Calculated properties

We ran Hartree-Fock on Ga$_2$S$_2$Se in Cc, #9 (remark: without LO-TO splitting) and found that its highest Γ-point phonon frequency is 428 cm^-1. We ran GFN1-xTB (tight binding) on B$_4$P$_3$Sb in P3m1, #156 (+1% uniaxial deformation along [1-100]) (remark: without LO-TO splitting) and found that its highest Γ-point phonon frequency is 778 cm^-1. We ran PET-OMAD-S (machine-learned potential) on ZrNbMo$_2$Ge$_2$ in P4mm, #99 (remark: without LO-TO splitting) and found that its highest Γ-point phonon frequency is 263 cm^-1. We ran DFT (PBEsol) on dicalcium cuprate (Ca$_2$CuO$_3$) in Immm, #71 (+1.5% uniaxial deformation along [001]) (remark: without LO-TO splitting) and found that its highest Γ-point phonon frequency is 675 cm^-1. In the lab, unstrained Ca2CuO3 (Immm) shows a highest zone-centre phonon of 670 cm⁻¹ (powder, FTIR transmission). When VCo$_2$Zn in P4/mmm, #123 (shear strain of +4.5% between the [110] and [001] directions) is calculated with DFT (PBEsol) (remark: without LO-TO splitting), the highest Γ-point phonon frequency is 295 cm^-1. We ran DFT (PBEsol) on sulvanite-type copper vanadium telluride in P-43m, #215 (remark: without LO-TO splitting) and found that its highest Γ-point phonon frequency is 289 cm^-1. When CoNi$_3$ in R-3m, #166 (+0.8% biaxial strain parallel to (0001)) is calculated with MACE-MPA-0 (machine-learned potential) (remark: without LO-TO splitting), the highest Γ-point phonon frequency is 270 cm^-1. We ran CHGNet 0.3.0 (machine-learned potential) on TiSe2 in Fd-3m (remark: without LO-TO splitting) and found that its highest Γ-point phonon frequency is 200 cm^-1. When Mg2PbHg3Se3Te3 in Cm is calculated with HSE06 hybrid DFT (remark: without LO-TO splitting), the highest Γ-point phonon frequency is 270 cm^-1. We ran DFT (PBEsol) on CsScTe$_2$ in R-3m, #166 (remark: without LO-TO splitting) and found that its highest Γ-point phonon frequency is 233 cm^-1. We ran vdW-DF-cx on CsKH$_2$I$_4$ in I422, #97 (remark: without LO-TO splitting) and found that its highest Γ-point phonon frequency is 956 cm^-1. When Sc2AsTe in P63/mmc (-1% biaxial strain in the (0001) plane) is calculated with DFT (PBEsol) (remark: without LO-TO splitting), the highest Γ-point phonon frequency is 269 cm^-1. We ran DFT (PBEsol) on Li$_2$CrO$_2$ in P-3m1, #164 (remark: not the ground state; without LO-TO splitting) and found that its highest Γ-point phonon frequency is 670 cm^-1. We ran MACE-MPA-0 (machine-learned potential) on ZrV$_2$C$_2$ in R-3m, #166 (remark: without LO-TO splitting) and found that its highest Γ-point phonon frequency is 502 cm^-1. When Nb$_{11}$Os in Immm, #71 is calculated with r2SCAN meta-GGA (remark: without LO-TO splitting), the highest Γ-point phonon frequency is 238 cm^-1. When Ni$_5$GeSn in P4/mmm, #123 is calculated with DFT (PBEsol) (remark: without LO-TO splitting), the highest Γ-point phonon frequency is 290 cm^-1. We ran r2SCAN meta-GGA on W$_2$Nb$_5$ in R-3m, #166 (lattice fixed to that of Ta$_2$Nb$_5$) (remark: without LO-TO splitting) and found that its highest Γ-point phonon frequency is 223 cm^-1. When Ga3AlP2Bi2 in Amm2 is calculated with DFT (PBEsol) (remark: without LO-TO splitting), the highest Γ-point phonon frequency is 386 cm^-1. When V$_2$Al$_3$ in C2/m, #12 (+2% uniaxial deformation along [001], cell otherwise fixed) is calculated with PET-OMAD-S (machine-learned potential) (remark: without LO-TO splitting), the highest Γ-point phonon frequency is 346 cm^-1. When Sn$_4$CdSeTe$_4$ in R3m, #160 is calculated with r2SCAN meta-GGA (remark: doubtful: differences from other cells or methods may come from unequal k-meshes, smearings or other settings; without LO-TO splitting), the highest Γ-point phonon frequency is 140 cm^-1. We ran r2SCAN meta-GGA on tetragonal potassium azide (remark: without LO-TO splitting) and found that its highest Γ-point phonon frequency is 2108 cm^-1. Experimentally, it has a highest zone-centre phonon of 2030 cm⁻¹ (powder, IR spectroscopy). We ran DFT (PBEsol) on Ta$_3$P$_5$ in Cmcm, #63 (+3% biaxial strain parallel to (010)) (remark: doubtful: it relaxed to a cell whose proportions differ from the given one's by over 8%; without LO-TO splitting) and found that its highest Γ-point phonon frequency is 454 cm^-1. When MoCuNi$_2$ in I-4m2, #119 is calculated with HSE06 hybrid DFT (remark: without LO-TO splitting), the highest Γ-point phonon frequency is 271 cm^-1. When SrLaAgSn in F-43m, #216 is calculated with HSE06 hybrid DFT (remark: without LO-TO splitting), the highest Γ-point phonon frequency is 126 cm^-1. When KGeP in R3m, #160 is calculated with DFT (PBEsol) (remark: without LO-TO splitting), the highest Γ-point phonon frequency is 352 cm^-1. When PbSnS$_3$ in C2/m, #12 (lattice fixed to that of BaSnS$_3$) is calculated with HSE06 hybrid DFT (remark: without LO-TO splitting), the highest Γ-point phonon frequency is 363 cm^-1. When L12 HfPt3 in Pm-3m (-2.25% biaxial strain in the (001) plane) is calculated with SG4 (remark: without LO-TO splitting), the highest Γ-point phonon frequency is 187 cm^-1. We ran DFT (PBEsol) on magnesium orthosilicate (Mg$_2$SiO$_4$) in Cmc2$_1$, #36 (-1.2% biaxial strain parallel to (001)) (remark: without LO-TO splitting) and found that its highest Γ-point phonon frequency is 876 cm^-1. Measurements on unstrained Mg2SiO4 (Fd-3m) find a highest zone-centre phonon of 834 cm⁻¹ (Raman). When CsRb$_2$MgBr$_5$ in Immm, #71 (-1.5% biaxial strain parallel to (100)) is calculated with r2SCAN meta-GGA (remark: without LO-TO splitting), the highest Γ-point phonon frequency is 222 cm^-1. When anti-ThCr2Si2-type Gd$_2$BiO$_2$ (-2% biaxial strain parallel to (001)) is calculated with r2SCAN meta-GGA (remark: without LO-TO splitting), the highest Γ-point phonon frequency is 535 cm^-1. When spinel MgV2O4 in Fd-3m (+2% biaxial strain in the (001) plane) is calculated with MACE-MPA-0 (machine-learned potential) (remark: not the ground state; without LO-TO splitting), the highest Γ-point phonon frequency is 562 cm^-1. We ran r2SCAN meta-GGA on AlHfBi in P4/nmm, #129 (remark: without LO-TO splitting) and found that its highest Γ-point phonon frequency is 268 cm^-1.